Computed values

Compound	Symmetry	Case	lab value	Theory	Remark	top zone-centre optical mode [cm^-1]
trigonal LaZrTaO₆	#163	using the LaTiTaO₆ cell parameters	-	GGA-PBEsol	without LO-TO splitting	772
3R-TaS2	R3m	+2% biaxial strain in the (0001) plane	unstrained TaS2 (2H, P63/mmc): highest zone-centre phonon = 404 cm⁻¹ (single crystal, 300 K, Raman spectroscopy)	r2SCAN+D3(BJ)	without LO-TO splitting	402
tetragonal YSc₂InN	#123	-	-	HSE06	without LO-TO splitting	476
orthorhombic Ga₃AlPAs₃	#25	under biaxial strain of -3% in the (001) plane	-	GGA-PBEsol	without LO-TO splitting	431